DFT results

AM05 predicts that Li4Fe4As3Bi (space group P4mm) (spins alternating (100) planes) has a net spin moment of 0.00 Bohr magnetons per atom.
r2SCAN predicts that cubic CuRh2O4 (+1% biaxial strain in the (001) plane) has a net spin moment of 0.14 Bohr magnetons per atom.
r2SCAN+rVV10 gives WVS2Se2 (space group P-6m2) a net spin moment of 0.16 Bohr magnetons per atom.
PBE predicts that Fe3Ni2 (space group P4/mmm) (+0.75% biaxial strain in the (100) plane) has a net spin moment of 1.81 Bohr magnetons per atom. In the lab, unstrained Fe0.6Ni0.4 (alloy, Fm-3m) shows a saturation moment per atom of 1.8 μB (experimental value quoted from Swartzendruber et al.).
PBE gives LaCoP4 (space group Pbam) a net spin moment of 0.00 Bohr magnetons per atom.
PBE+U gives V4Fe2O9F3 (space group P1) a net spin moment of 0.39 Bohr magnetons per atom.
r2SCAN predicts that HgMnSi (space group F-43m) (on the lattice of AuMnSi) has a net spin moment of 1.52 Bohr magnetons per atom.
r2SCAN gives CaAgCoAs2 (space group I-4m2) (-0.5% biaxial strain in the (001) plane) a net spin moment of 0.00 Bohr magnetons per atom.
r2SCAN predicts that CuCo3Cr4O12 (space group R3) has a net spin moment of 0.65 Bohr magnetons per atom.
vdW-DF predicts that Co3GeSi2 (space group Cmmm) (+1% biaxial strain in the (010) plane) has a net spin moment of 0.28 Bohr magnetons per atom.
PBE+U gives MgNi2O3 (space group P-3m1) (-3% biaxial strain in the (0001) plane) a net spin moment of 0.67 Bohr magnetons per atom.
r2SCAN predicts that Na2Mn3AsO8 (space group R-3m) has a net spin moment of 0.00 Bohr magnetons per atom.
MS2 gives K2CuFeBr6 (space group P4/mmm) a net spin moment of 0.32 Bohr magnetons per atom.
PBE predicts that manganese gallium nitride (Mn3GaN) (space group Pm-3m) (+1.5% biaxial strain in the (001) plane) has a net spin moment of 0.62 Bohr magnetons per atom.
PBEsol predicts that Mn2IrCoGe2 (space group P-6m2) (+2% biaxial strain in the (0001) plane) has a net spin moment of 1.04 Bohr magnetons per atom.
PBEsol predicts that MnFe3Ni4 (space group P2/m) (+0.75% biaxial strain in the (001) plane) has a net spin moment of 1.51 Bohr magnetons per atom.
r2SCAN predicts that Ag5BiMnO6 (space group P-31c) has a net spin moment of 0.00 Bohr magnetons per atom.
PBEsol gives Na2LaNdO4 (space group I-4m2) (+3% uniaxial strain along [110]) a net spin moment of 0.38 Bohr magnetons per atom.
LDA gives NiWO4 (space group Cmmm) (spins alternating (010) planes) a net spin moment of 0.00 Bohr magnetons per atom.
PBE+U predicts that GdWC4 (space group Pbam) has a net spin moment of 1.22 Bohr magnetons per atom.
PBE predicts that RbNdTe2 (space group R-3m) (on the lattice of KNdTe2) has a net spin moment of 0.75 Bohr magnetons per atom.
PBE gives titanium disilicide (TiSi2) (space group Fm-3m) a net spin moment of 0.00 Bohr magnetons per atom.
PBE predicts that ordered Co2Si0.75Ge0.25 (space group Pm) (spins ferromagnetic) has a net spin moment of 0.25 Bohr magnetons per atom.
r2SCAN gives Fe3CoPtNi (space group P4mm) a net spin moment of 1.99 Bohr magnetons per atom.
rSCAN gives rock-salt neodymium monoxide a net spin moment of 1.79 Bohr magnetons per atom.
PBEsol gives MnRhNiPb (space group F-43m) a net spin moment of 1.07 Bohr magnetons per atom.
HSEsol predicts that ordered NaMnP0.25As0.75 (space group Pmm2) (spins alternating (100) planes) has a net spin moment of 0.00 Bohr magnetons per atom.
r2SCAN predicts that Co2Cu (space group P-3m1) has a net spin moment of 1.16 Bohr magnetons per atom.
LDA gives spinel CuV2S4 (at 1.5 GPa) a net spin moment of 0.36 Bohr magnetons per atom.
rSCAN predicts that H2NiO2 (space group P-3m1) has a net spin moment of 0.40 Bohr magnetons per atom.
LDA gives YFe3 (space group R-3m) (remark: doubtful: the result may owe much to the strain of another method's geometry) a net spin moment of 1.46 Bohr magnetons per atom. In experiments on YFe3 (R-3m), the saturation moment per atom is 1.25 μB.
TPSS gives ordered CrP0.5As0.5 (space group Pmn21) (+3% uniaxial strain along [010], other dimensions held) a net spin moment of 0.50 Bohr magnetons per atom.